## VSb₂ (space group Pnnm), no spin
r2SCAN results
density: 7.27 g/cm³
cohesive energy: 3.18 eV/atom
states at Fermi level: 0.823 per eV per atom

## YTi4N5 (space group P3)
r2SCAN results
formation energy: -1.85 eV per atom

## Fe₄Al₉ (space group P4/mmm), double counting: fixed, kelvin: 600
r2SCAN+DMFT at 600 K with a fixed double counting results
magnetic ions' share of the states at the poorer edge of the gap by DMFT, taken as 0 if there is no gap or a wide band sets it: 0.00 %

## Fe₂TiO₅ (space group C2)
r2SCAN+U results
volume: 10.3 Å³ per atom
measured: Fe2TiO5 (C2/c): volume = 10.43 Å³/atom (diffraction)